Calculated properties

We ran HSE on MgLi2GeSe4 (space group I-42m, no. 121) and found that its theoretical smallest valence-to-conduction band separation at the same k-point is 2.72 eV and its theoretical band gap including spin-orbit coupling is 2.59 eV.

When CrBiPbO4 (space group P4_2/m, no. 84) is calculated with HSE, the theoretical smallest valence-to-conduction band separation at the same k-point is 2.06 eV.

We ran HSE on K3Zn2O2H2F5 (space group C2, no. 5) and found that its theoretical smallest valence-to-conduction band separation at the same k-point is 5.98 eV.

When Ba12SrO6(O2)7 (space group R-3) is calculated with HSE, the theoretical smallest valence-to-conduction band separation at the same k-point is 5.03 eV and the theoretical band gap including spin-orbit coupling is 5.03 eV.

We ran HSE on Cs2TeI6 (space group Fm-3m, no. 225) and found that its theoretical smallest valence-to-conduction band separation at the same k-point is 2.22 eV.

When HgBa2Te2 (space group P4/nmm, no. 129) is calculated with r²SCAN, the theoretical smallest valence-to-conduction band separation at the same k-point is 1.64 eV.

When Ba3Si4Se (space group Pnma) is calculated with HSE, the theoretical smallest valence-to-conduction band separation at the same k-point is 1.94 eV and the theoretical band gap including spin-orbit coupling is 1.90 eV.

When Cs8S4H7Se3F (space group Pm, no. 6) is calculated with HSE, the theoretical smallest valence-to-conduction band separation at the same k-point is 4.23 eV and the theoretical band gap including spin-orbit coupling is 4.18 eV.

When Sc2Ti2O7 (space group C2/m) is calculated with HSE, the theoretical smallest valence-to-conduction band separation at the same k-point is 5.67 eV, the crystallographic density D_x is 3.45 g cm⁻³ and the E_compound − E_competing phases is 0 meV per atom.

When pyrochlore Sm2Ge2O7 is calculated with HSE (remark: 4f levels left out), the theoretical smallest valence-to-conduction band separation at the same k-point is 4.91 eV and the theoretical band gap including spin-orbit coupling is 4.73 eV.

When NbNa3O4 (space group I-43m, no. 217) is calculated with HSE, the theoretical smallest valence-to-conduction band separation at the same k-point is 5.75 eV and the theoretical band gap including spin-orbit coupling is 5.73 eV.

In experiments on Al2In3P5 (alloy, P63mc), the band gap is 2.23 eV (nanostructure, 300 K, photoluminescence). We ran HSE on Al2In3P5 (space group Imm2, no. 44) and found that its theoretical smallest valence-to-conduction band separation at the same k-point is 2.27 eV, its crystallographic density D_x is 3.92 g cm⁻³ and its E_compound − E_competing phases is 9 meV per atom.

We ran HSE on NH4C2HO4N6 (space group P21/c) and found that its theoretical smallest valence-to-conduction band separation at the same k-point is 3.29 eV.

We ran HSE on AlTiAsO6 (space group P42nm) and found that its theoretical smallest valence-to-conduction band separation at the same k-point is 3.32 eV, its theoretical band gap including spin-orbit coupling is 3.32 eV, its crystallographic density D_x is 4.84 g cm⁻³ and its E_compound − E_competing phases is 65 meV per atom.

When Ag5YTe4 (space group P2/c, no. 13) is calculated with r2SCAN+rVV10, the theoretical smallest valence-to-conduction band separation at the same k-point is 1.08 eV.

When Ba8O(O2)7 (space group C2/m) is calculated with r²SCAN, the theoretical smallest valence-to-conduction band separation at the same k-point is 2.77 eV.

When Ca2Mg2SeS3 (space group P2/c) is calculated with HSE, the theoretical smallest valence-to-conduction band separation at the same k-point is 3.60 eV and the theoretical band gap including spin-orbit coupling is 3.50 eV.

When SnRhF7 (space group Imma, no. 74) is calculated with HSE, the theoretical smallest valence-to-conduction band separation at the same k-point is 3.50 eV.

We ran HSE on Cd3MgCa8As4Te6 (space group P3m1, no. 156) and found that its theoretical smallest valence-to-conduction band separation at the same k-point is 1.48 eV and its theoretical band gap including spin-orbit coupling is 1.34 eV.

When thortveitite-type V2Cd2O7 is calculated with HSE, the theoretical smallest valence-to-conduction band separation at the same k-point is 4.20 eV.

We ran HSE on CdMg4S5 (space group I-4, no. 82) and found that its theoretical smallest valence-to-conduction band separation at the same k-point is 4.01 eV and its theoretical band gap including spin-orbit coupling is 3.98 eV.

We ran HSE on double perovskite InBa2SbO6 and found that its theoretical smallest valence-to-conduction band separation at the same k-point is 2.59 eV.

When HfYRb2O3N (space group Cmce, no. 64) is calculated with HSE, the theoretical smallest valence-to-conduction band separation at the same k-point is 3.64 eV.

When MgLaCsTe3 (space group Cmcm, no. 63) is calculated with HSE, the theoretical smallest valence-to-conduction band separation at the same k-point is 2.70 eV.